{"formula": "MoNiP2", "sg": "No. 164", "xc": "PET-OMat-S (machine-learned potential)", "C44 [GPa]": 134.7, "Poisson's ratio (Hill)": 0.271, "aggregate compressional wave velocity VP [km s⁻¹]": 6.970, "transverse acoustic velocity vT in polycrystalline form [km s⁻¹]": 3.907, "ΘD (elastic) [K]": 543.1}
{"formula": "BaSrHf2O6", "sg": "P4/mmm", "xc": "PET-OMAD-S (machine-learned potential)", "C44 [GPa]": 81.33, "Poisson's ratio (Hill)": 0.249, "aggregate compressional wave velocity VP [km s⁻¹]": 6.079, "transverse acoustic velocity vT in polycrystalline form [km s⁻¹]": 3.516, "ΘD (elastic) [K]": 481.8}
{"formula": "NiPd3", "sg": "No. 221", "case": "with the lattice vectors of Al3Ni", "xc": "GGA-PBE", "C44 [GPa]": 82.64, "largest single-site spin moment (m_max) [Bohr magnetons]": 0.811, "Poisson's ratio (Hill)": 0.351, "aggregate compressional wave velocity VP [km s⁻¹]": 4.814, "transverse acoustic velocity vT in polycrystalline form [km s⁻¹]": 2.306, "ΘD (elastic) [K]": 318.8}
{"formula": "Fe2MnNi2", "sg": "No. 107", "xc": "PET-OMat-S (machine-learned potential)", "C44 [GPa]": 107.2, "Poisson's ratio (Hill)": 0.259, "aggregate compressional wave velocity VP [km s⁻¹]": 5.149, "transverse acoustic velocity vT in polycrystalline form [km s⁻¹]": 2.938, "ΘD (elastic) [K]": 433.0}
{"formula": "GaAl2SbAs2", "sg": "No. 156", "xc": "PET-OMAD-S (machine-learned potential)", "C44 [GPa]": 29.31}
{"formula": "GaNbC2", "sg": "No. 186", "xc": "PET-OMat-S (machine-learned potential)", "C44 [GPa]": 50.08, "Poisson's ratio (Hill)": 0.333, "aggregate compressional wave velocity VP [km s⁻¹]": 6.215, "transverse acoustic velocity vT in polycrystalline form [km s⁻¹]": 3.113, "ΘD (elastic) [K]": 435.0}
{"formula": "RuCu", "sg": "No. 123", "xc": "MACE-MPA-0 (machine-learned potential)", "C44 [GPa]": 113.4, "Poisson's ratio (Hill)": 0.365, "aggregate compressional wave velocity VP [km s⁻¹]": 5.199, "transverse acoustic velocity vT in polycrystalline form [km s⁻¹]": 2.396, "ΘD (elastic) [K]": 341.9}
{"formula": "ordered AlAs0.5Sb0.5", "sg": "No. 160", "xc": "PET-OMat-S (machine-learned potential)", "C44 [GPa]": 28.99}
{"formula": "NbAs", "sg": "I41md", "expt.": "Debye temperature = 450 K (Weyl semimetal phase, single crystal, calorimetric, thermal relaxation calorimetry)", "xc": "SevenNet-l3i5 (machine-learned potential)", "C44 [GPa]": 73.72, "Poisson's ratio (Hill)": 0.323, "aggregate compressional wave velocity VP [km s⁻¹]": 5.918, "transverse acoustic velocity vT in polycrystalline form [km s⁻¹]": 3.024, "ΘD (elastic) [K]": 386.0}
{"formula": "Cd3Hg3SSe5", "sg": "No. 156", "xc": "GGA-PBE", "remark": "doubtful", "C44 [GPa]": 11.86, "Poisson's ratio (Hill)": 0.368, "aggregate compressional wave velocity VP [km s⁻¹]": 3.106, "transverse acoustic velocity vT in polycrystalline form [km s⁻¹]": 1.419, "ΘD (elastic) [K]": 153.9}
{"formula": "rock-salt TiN", "sg": "Fm-3m", "expt.": "C44 = 163 GPa (cubic), Poisson's ratio = 0.19 (polycrystal, 298 K), longitudinal speed of sound = 9.4 km/s (Brillouin scattering), transverse speed of sound = 5.72 km/s (Brillouin scattering), Debye temperature = 650 K", "xc": "r2SCAN+rVV10", "C44 [GPa]": 179.1, "Poisson's ratio (Hill)": 0.224, "aggregate compressional wave velocity VP [km s⁻¹]": 10.28, "transverse acoustic velocity vT in polycrystalline form [km s⁻¹]": 6.128, "ΘD (elastic) [K]": 954.3}
{"formula": "TiSiC2", "sg": "No. 156", "xc": "PET-MAD-S 1.6 (machine-learned potential)", "C44 [GPa]": 76.34, "Poisson's ratio (Hill)": 0.258, "aggregate compressional wave velocity VP [km s⁻¹]": 9.554, "transverse acoustic velocity vT in polycrystalline form [km s⁻¹]": 5.458, "ΘD (elastic) [K]": 795.7}
{"formula": "Ga3As2Sb", "sg": "No. 156", "xc": "GGA-PBEsol", "C44 [GPa]": 33.30}
{"formula": "ScTiInC", "sg": "No. 187", "xc": "PET-OMat-S (machine-learned potential)", "C44 [GPa]": 52.51}
{"formula": "AuPd", "sg": "No. 123", "case": "with the lattice vectors of AuCu", "xc": "MACE-MPA-0 (machine-learned potential)", "C44 [GPa]": 140.4, "Poisson's ratio (Hill)": 0.403, "aggregate compressional wave velocity VP [km s⁻¹]": 4.387, "transverse acoustic velocity vT in polycrystalline form [km s⁻¹]": 1.767, "ΘD (elastic) [K]": 241.0}
{"formula": "Pb2SnTi3O9", "sg": "No. 164", "xc": "SevenNet-0 (machine-learned potential)", "C44 [GPa]": 81.43, "Poisson's ratio (Hill)": 0.292, "aggregate compressional wave velocity VP [km s⁻¹]": 6.210, "transverse acoustic velocity vT in polycrystalline form [km s⁻¹]": 3.364, "ΘD (elastic) [K]": 481.9}
{"formula": "Nd2PdO4", "sg": "I4/mmm", "xc": "SevenNet-0 (machine-learned potential)", "C44 [GPa]": 18.09, "Poisson's ratio (Hill)": 0.360, "aggregate compressional wave velocity VP [km s⁻¹]": 4.996, "transverse acoustic velocity vT in polycrystalline form [km s⁻¹]": 2.335, "ΘD (elastic) [K]": 320.7}
{"formula": "simple cubic tin", "xc": "GGA-PBE", "C44 [GPa]": 5.17}
{"formula": "Rb2Cs2PCl", "sg": "R-3m", "xc": "GGA-PBE", "C44 [GPa]": 4.72, "Poisson's ratio (Hill)": 0.274, "aggregate compressional wave velocity VP [km s⁻¹]": 2.194, "transverse acoustic velocity vT in polycrystalline form [km s⁻¹]": 1.225, "ΘD (elastic) [K]": 111.4}
{"formula": "PdPt", "sg": "No. 123", "case": "with the lattice vectors of PdNi", "xc": "PET-OMat-S (machine-learned potential)", "C44 [GPa]": 197.2, "Poisson's ratio (Hill)": 0.385, "aggregate compressional wave velocity VP [km s⁻¹]": 5.594, "transverse acoustic velocity vT in polycrystalline form [km s⁻¹]": 2.422, "ΘD (elastic) [K]": 344.9}
{"formula": "WSi", "sg": "No. 187", "xc": "PET-OMat-S (machine-learned potential)", "C44 [GPa]": 172.7, "Poisson's ratio (Hill)": 0.339, "aggregate compressional wave velocity VP [km s⁻¹]": 5.186, "transverse acoustic velocity vT in polycrystalline form [km s⁻¹]": 2.560, "ΘD (elastic) [K]": 347.7}
{"formula": "ordered In0.25Ga0.75Se", "sg": "No. 156", "xc": "SevenNet-l3i5+D3(BJ) (machine-learned potential)", "C44 [GPa]": 6.52, "Poisson's ratio (Hill)": 0.315}
{"formula": "NbAl5", "sg": "No. 182", "xc": "PET-MAD-S 1.6 (machine-learned potential)", "C44 [GPa]": 65.56}
{"formula": "Cs4HfGeCl12", "sg": "R-3m", "xc": "PET-OMat-S (machine-learned potential)", "C44 [GPa]": 4.11}